| formula | space group | case | method | result | expt. |
|---|---|---|---|---|---|
| rutile SnO2 | P42/mnm | at 3 GPa | rigid-ion Morse (force field) | cell volume per atom 11.8 Å3/atom | SnO2 (P42/mnm) at ambient pressure: volume 11.91 Å³/atom (diffraction) |
| In2BP3 | I-4m2 | - | DFT-PBE | shear modulus (VRH average) 40.05 GPa; VRH Young's modulus 102.8 GPa; stiffness matrix element C11 133.4 GPa; stiffness matrix element C12 34.29 GPa; stiffness matrix element C13 58.40 GPa | - |
| HfWSi | P3m1 | - | DFT (LDA) | average DOS within approximately ±0.2 eV of the Fermi level 0.465 states/eV per atom; average Fermi velocity 3.866 10⁵ m/s | - |
| ZrTaC2 | P4/mmm | 1/1 SL | DFT (LDA) | average DOS within approximately ±0.4 eV of the Fermi level 0.281 states/eV per atom | - |